[PBE] Ge₃Si₂C₃ (P3m1), (11-20) surface plane, 6.6 Å film (remark: doubtful): DOS within ~0.2 eV of EF = 0.150 states/eV per atom
[PBE] HfZr₂Se₆ (hafnium zirconium selenide) (R-3), 2D sheet, 4 layers: harmonic mean of the directional hole effective masses = 0.184 m_e
[LDA] ordered PbS₀.₅Se₀.₅ (P4/mmm), (110) surface plane, 12.0 Å film (remark: doubtful: it includes the strain energy of another functional's geometry): E_surf = 0.36 J m⁻²
[PBE] α-copper indium selenide: lattice parameter a = 5.862 angstrom, cell parameter along the c axis = 11.80 angstrom [observed: a = 5.785, c = 11.56 Å (chalcopyrite, 298 K)]
[PBE] CdMgTe2 (P3m1), In substituting for Cd, 25% In: lattice parameter a = 4.680 angstrom, cell parameter along the c axis = 7.636 angstrom, mean dopant–neighbour distance over the 4 closest atoms = 2.989 angstrom, relative change in volume per atom = 2.368 %
[PBE+D3] aluminium nitride (F-43m): mean atomic volume = 10.6 Å³/atom [observed: AlN (P63mc): volume 10.43 Å³/atom (diffraction)]
[LDA] ZrHfBr₆Cl₂ (P1) (remark: doubtful: it includes the strain energy of another functional's geometry): formation energy referenced to the P2 phases of HfZrCl₈ and HfZrBr₈ = -2.378 meV atom⁻¹
[optB88-vdW] intermetallic Ag₄Cu₄Zn₃Cd (Pmm2): DOS within ~0.4 eV of EF = 0.328 states/eV per atom
[LDA] CuFeCl₄ (copper iron chloride) (C2/m), 2D sheet, 2 layers: total magnetic moment per atom = 0.83 μB/atom
[PBEsol] AlGaPSb (R3m), (11-20) surface plane, 6.2 Å film: work function = 5.03 eV
[PBEsol] Ga₂InP₂As (Imm2): isotropic aggregate VP = 5.165 km/s, polycrystalline shear wave velocity = 2.918 km/s, Debye temperature from elastic wave velocities = 341.9 K
[PBE+D3(BJ)] Ge₄H, 2D sheet, with Cl for the outermost H: work function = 5.95 eV
[revPBE] Na₂TiMoO₆ (sodium titanium molybdenum oxide) (R3) (remark: doubtful): harmonic mean of the directional hole effective masses = 2.359 m_e
[PBE+U] CdZnBe₂Se₃Te (Pmm2): calculated E_gap = 0.96 eV
[rev-vdW-DF2] Hf₂SSeTe₂ (P3m1), neutral Hf-site vacancy (3-fold site), 24-atom cell: DOS within ~0.4 eV of EF = 0.237 states/eV per atom
[rev-vdW-DF2] WMoSTe3 (P3m1), neutral S-on-W antisite, 24-atom cell, from the pure elements: E_f = 3.87 eV
[PET-OMat-S (machine-learned potential)] Cd₅HgS₆ (cadmium mercury sulfide) (P3m1), neutral S-site vacancy (site 1 of 6), 36-atom cell, from the pure elements: E_f = 2.77 eV
[PBE] indium(II) telluride-II, (001) surface plane, 9.4 Å film: work function = 4.52 eV
[r2SCAN] Bi2Sb2Se3Te3, neutral Te vacancy (next to 3 Sb) in a sheet, 20-atom cell, from the pure elements (remark: doubtful: it includes the strain energy of another functional's geometry): E_f = 1.34 eV
[PBE] Sr₂HfZrO₆ (strontium hafnium zirconium oxide) (P4/mmm): calculated E_gap = 3.49 eV
[r2SCAN+D3(BJ)] diphosphorus triselenide (P2₁/c), 2D sheet, 3 layers: conduction band minimum below the vacuum level = 3.69 eV
[PET-OMat-S (machine-learned potential)] bcc Fe (Im-3m), (001) surface, 9.9 Å film: E_surf = 2.67 J m⁻² [observed: Fe (δ, Im-3m): mean surface energy 2.22 J/m² (high temperature, near melting point)]
[HSE06] CdHgZnSe₃ (cadmium mercury zinc selenide) (P3m1), (11-20) surface plane, 6.3 Å film: calculated lowest direct band-gap energy E_dir = 2.172 eV
[SCAN] Ta₃WC₂ (tantalum tungsten carbide) (P3m1), neutral C-site vacancy (next to 3 Ta and 3 W), 24-atom cell, from the pure elements (remark: doubtful: it includes the strain energy of another functional's geometry): E_f = 2.53 eV
[LDA] Mo₃S₄Se₂, neutral S-site vacancy (site 2 of 4) in a sheet, 27-atom cell: conduction band minimum below the vacuum level = 4.69 eV
[MACE-MPA-0 (machine-learned potential)] Bi2Sb2SeSTe4 (Cm): polycrystalline shear wave velocity = 1.259 km/s, Debye temperature from elastic wave velocities = 128.7 K
[WC] SnSi₂Ge₃ (P3m1), (11-20) surface plane, 6.1 Å film, hydrogen-capped: conduction band minimum below the vacuum level = 3.13 eV
[WC] ordered HfTe₁.₅S₁.₅, 2D sheet (remark: doubtful): work function = 4.70 eV
[PBE] TiWO₅ (titanium tungsten oxide) (Pmm2): mean atomic volume = 12.2 Å³/atom
[PBEsol] Ge₂SbBiSe₅ (P3m1), 2D sheet, 1 layer: calculated E_gap = 0.59 eV
[MACE-MPA-0+D3(BJ) (machine-learned potential)] ordered Al₀.₂₅Ga₀.₇₅P (P-43m): mean atomic volume = 20.2 Å³/atom
[PBE] wurtzite indium mononitride (P6₃mc), (11-20) surface plane, 7.2 Å film: conduction band minimum below the vacuum level = 4.83 eV [observed: InN (P63mc): electron affinity 5.8 eV (approximate)]